Calculated properties

indium nitride (InN), strained +1.2% in shear between [0001] and [1-100] by GFN1-xTB (tight binding) -> lowest zone-centre optic mode frequency (negative when imaginary) 67.72 cm⁻¹
Zn4Mg3O7 (R3m) by SevenNet-l3i5 (machine-learned potential) -> lowest zone-centre optic mode frequency (negative when imaginary) 47.10 cm⁻¹
cesium hexafluorosilicate (Cs2SiF6) (Fm-3m) by r²SCAN -> lowest zone-centre optic mode frequency (negative when imaginary) 65.86 cm⁻¹, mean clamped-ion dielectric constant 1.967, polarization-averaged long-wavelength refractive index 1.403, birefringence (ne − no) 0.000 [experimental value: refractive index = 1.38 (at 589.3 nm)]
SnCa6O8 (Fm-3m) by SevenNet-0 (machine-learned potential) -> lowest zone-centre optic mode frequency (negative when imaginary) 119.8 cm⁻¹
MgZn2O3 (P-3m1), at 6 GPa by GGA-PBE -> lowest zone-centre optic mode frequency (negative when imaginary) 122.0 cm⁻¹, mean clamped-ion dielectric constant 4.412
K4Br3Cl (Im-3m) by r2SCAN+D4 -> lowest zone-centre optic mode frequency (negative when imaginary) 40.92 cm⁻¹, mean clamped-ion dielectric constant 2.685, polarization-averaged long-wavelength refractive index 1.639, birefringence (ne − no) 0.000
CaZnF2I2 (R-3m) by PET-MAD-S 1.6+D3(BJ) (machine-learned potential) -> lowest zone-centre optic mode frequency (negative when imaginary) -83.20 cm⁻¹
BiLiBr4 (C2/m) by PBE+D3(BJ) -> lowest zone-centre optic mode frequency (negative when imaginary) 49.02 cm⁻¹
tetragonal strontium carbide (I4/mmm) by CHGNet 0.3.0 (machine-learned potential) -> lowest zone-centre optic mode frequency (negative when imaginary) 144.0 cm⁻¹
GaP (P63mc), on the lattice of GaAs by GGA-PBE -> lowest zone-centre optic mode frequency (negative when imaginary) 83.22 cm⁻¹
2H-CuScO2 (P63/mmc), (0001) in-plane biaxial strain of +0.8% by GGA-PBE -> lowest zone-centre optic mode frequency (negative when imaginary) 52.03 cm⁻¹, mean clamped-ion dielectric constant 5.832
tantalum nitride (TaN) (P63/mmc) by optB86b-vdW -> lowest zone-centre optic mode frequency (negative when imaginary) 118.3 cm⁻¹
B2 CoAl (Pm-3m), +0.5% biaxial strain in the (110) plane by PET-MAD-S 1.6 (machine-learned potential) -> lowest zone-centre optic mode frequency (negative when imaginary) 344.4 cm⁻¹
VNb2CN2 (I4mm) by SevenNet-l3i5 (machine-learned potential) -> lowest zone-centre optic mode frequency (negative when imaginary) 101.8 cm⁻¹
HfZrN2 (P-6m2) by GGA-PBE -> lowest zone-centre optic mode frequency (negative when imaginary) 149.7 cm⁻¹
Cd4S3Te (P3m1), -2.4% biaxial strain in the (0001) plane by PET-MAD-S 1.6 (machine-learned potential) -> lowest zone-centre optic mode frequency (negative when imaginary) 26.04 cm⁻¹